Simulation summary

Al6AuPtLa2 (Cm, No. 8) (at 1 GPa) was studied in SevenNet-0 (machine-learned potential), where its volume equals 21 Å³/atom.
Al2YGe2 (P-3m1, No. 164) was studied in PBEsol, where its volume equals 20 Å³/atom. Experimentally, it has a volume of 20.52 Å³/atom (diffraction).
Within LDA, Sn2Ge3S2Te3 (Cm) (-0.8% uniaxial strain along [010]) is found to have a volume of 25 Å³/atom.
Within SevenNet-0+D3(BJ) (machine-learned potential), Ti2SiO6 (C222, No. 21) is found to have a volume of 18 Å³/atom.
Within PET-OMAD-S (machine-learned potential), Ge3Si3N8 (R3, No. 146) is found to have a volume of 10 Å³/atom.
Sn3STe2 (P-3m1, No. 164) (P-3m1 order with 33% unlike pairs) was studied in PBE, where its volume equals 30 Å³/atom.
AlGa3As3Sb (Cm, No. 8) (-1.6% uniaxial strain along [001]) was studied in PET-OMat-S (machine-learned potential), where its volume equals 25 Å³/atom.
chalcopyrite AlCuS2 (-1% uniaxial strain along [001]) was studied in PET-OMat-S+D3(BJ) (machine-learned potential), where its volume equals 18 Å³/atom. When unstrained AlCuS2 (I-42d) is measured, the volume is 18.57 Å³/atom (diffraction).
Within PBEsol, NiIrPd2Ge2 (P-6m2, No. 187) is found to have a volume of 14 Å³/atom.
Sc3W3As2 (Amm2) (at 2 GPa) was studied in optB88-vdW, where its volume equals 17 Å³/atom.
HfZr3O8 (Amm2) was studied in PET-OMAD-S (machine-learned potential), where its volume equals 11 Å³/atom.
Within PET-OMat-S (machine-learned potential), AlPtMo6 (Pm-3, No. 200) (-0.8% biaxial strain in the (110) plane) is found to have a volume of 15 Å³/atom.